According to EAM (force field), Ag₂Cu₂Al [#160] ((0001) in-plane biaxial strain of -0.8%) has an energy difference ΔE with respect to the unstrained lattice of 1.141 meV/atom and a mean in-plane normal stress in the tension-positive convention of -1.524 GPa.
According to GGA-PBEsol, TaW₄C₅ [#187] has an electronic density of states near the Fermi level (within about 0.2 eV) of 0.264 states/eV per atom.
According to GGA-PBE, KInPI [#160] has an average volume per atom of 32.2 A^3/atom.
At the r²SCAN+SOC level, Si₃As₄ [#215] shows an average volume per atom of 21.6 A^3/atom.
According to GGA-PBEsol, alpha-CuAlCl₄ (shear strain of +1.5% between the [001] and [110] directions) has a static dielectric constant ε0 of 4.6.
At the GGA-PBEsol level, GeSi₂O₆ [#5] shows an average electron effective mass of 0.52 mₑ.
At the GGA-PBEsol level, K₂AgTaS₄ [#70] shows an E_form of -1.13 eV per atom.
According to GGA-PBE, TiSiO₄ [#69] has an average volume per atom of 21.5 A^3/atom.
At the r²SCAN level, Cd2Hg2SeTe3 [R3m] (-0.75% biaxial strain in the (0001) plane) shows an average volume per atom of 33.5 A^3/atom.
According to rev-vdW-DF2, MnPSe₃ [#12] has a first-shell ⟨d⟩ at the Se site of 2.240 angstrom.
According to r²SCAN, ordered Sn₀.₅Si₁.₅GeC [#8] ((001) in-plane biaxial strain of +0.5%) (remark: doubtful: the gap is so narrow that the bands may be crossed or inverted) has a calculated lowest direct bandgap of 0.250 eV.
According to r²SCAN, MoPt₂Si₃ [#26] ([100] axis strained uniaxially by +1%) has a lattice parameter a of 3.527 angstrom, a lattice constant b of 9.172 angstrom, a lattice parameter c of 5.487 angstrom, a crystallographic density Dx of 10.67 g/cm3, an average nearest-neighbour interatomic distance of 2.438 angstrom and a shortest bond length from Si to its first coordination sphere of 2.387 angstrom. As measured, MoPt2Si3 (Pmc21) has a = 3.484, b = 9.151, c = 5.482 Å (293 K, diffraction, on the paper's own axes).
According to rev-vdW-DF2, TaWC₂ [#166] (+2.4% [1-100] uniaxial strain, lateral dimensions fixed) (remark: doubtful: the k-mesh, or the interpolation on it, may be too coarse) has an electronic density of states near the Fermi level (within about 0.2 eV) of 0.393 states/eV per atom.
According to r²SCAN, Ta₂O₅ [#59] has an average electron effective mass of 0.46 mₑ.
According to r²SCAN+rVV10, TiReS4 [P-6m2] has an electronic density of states near the Fermi level (within about 0.2 eV) of 0.671 states/eV per atom.
According to rigid-ion Morse (force field), BaSr₂MgGe₂O₈ [#164] ((0001) in-plane biaxial strain of -3%) has an average volume per atom of 13.7 A^3/atom.
According to r²SCAN, La₃Cr₅TiO₁₄ [#150] has a largest atomic spin magnetic moment of 2.850 μ_B.
At the rev-vdW-DF2 level, h-BN [P63/mmc] (+1.5% uniaxial strain along [1-100]) shows a calculated energy band gap of 3.43 eV. Experimentally, unstrained BN (hexagonal, P63/mmc) has a band gap of 6.4 eV (approximate).
According to MEAM (force field), Ni₂Cu₅ [#166] has a bulk modulus K of 154 GPa.
At the GGA-PBE level, SrRuO₃ [#74] ((001) in-plane biaxial strain of +3%) shows a magnetic moment per atom of 0.37 μB/atom. Experimentally, unstrained SrRuO3 (orthorhombic perovskite, Pnma) has a saturation moment per atom of 0.28 μB.
At the MACE-MPA-0 (machine-learned potential) level, La₂RuAlO₆ [#123] shows a frequency of the lowest Γ-point optical mode (negative values denote imaginary frequencies) of -187.5 cm^-1.
At the SevenNet-0+D3(BJ) (machine-learned potential) level, AgLaO₂ [#166] shows a frequency of the lowest Γ-point optical mode (negative values denote imaginary frequencies) of 59.82 cm^-1.
According to LAK, cubic V₃Si (at p = 4 GPa) has an electronic density of states near the Fermi level (within about 0.2 eV) of 1.384 states/eV per atom.
According to GGA-PBE, MnCoNi₂ [#216] (constrained to the PdCoNi₂ lattice) has a magnetic moment per atom of 1.64 μB/atom.
According to GGA-PBEsol, LiAlTi₂O₆ [#123] has an average volume per atom of 10.8 A^3/atom.
According to HSE06@PBE, ordered InGa₀.₅Al₀.₅O₃ [#146] ((0001) in-plane biaxial strain of +1.6%) has a calculated lowest direct bandgap of 3.347 eV.
At the LDA level, 1T-PtS₂ (remark: doubtful: it relaxed to a cell whose proportions differ from the given one's by over 8%) shows a frequency of the lowest Γ-point optical mode (negative values denote imaginary frequencies) of 293.2 cm^-1.
At the SCAN level, TaCr₅N₆ [#187] (at p = 6 GPa) shows an electronic density of states near the Fermi level (within about 0.4 eV) of 0.647 states/eV per atom.
According to GGA-PBEsol, ordered Sc₀.₅In₀.₅N [#166] ((0001) in-plane biaxial strain of +0.8%) has a static dielectric constant ε0 of 46.2.
At the MEAM (force field) level, MnFe₂Ni₉ [#123] ((001) in-plane biaxial strain of +2.25%) shows an average volume per atom of 11.5 A^3/atom.
According to GGA-PBE, α-MnTe ((0001) in-plane biaxial strain of +1.6%) (remark: doubtful: the gap is so narrow that the bands may be crossed or inverted) has a calculated energy band gap of 0.02 eV. As measured, unstrained MnTe (P63/mmc) has a band gap of 1.27 eV.
At the PBEsol+D3(BJ) level, ordered Ba₀.₅Sr₀.₅O [#166] ((0001) in-plane biaxial strain of -1.5%) shows a direction-averaged hole mass mh (harmonic mean) of 1.281 mₑ, an energy difference ΔE with respect to the unstrained lattice of 4.007 meV/atom and a mean in-plane normal stress in the tension-positive convention of -2.392 GPa.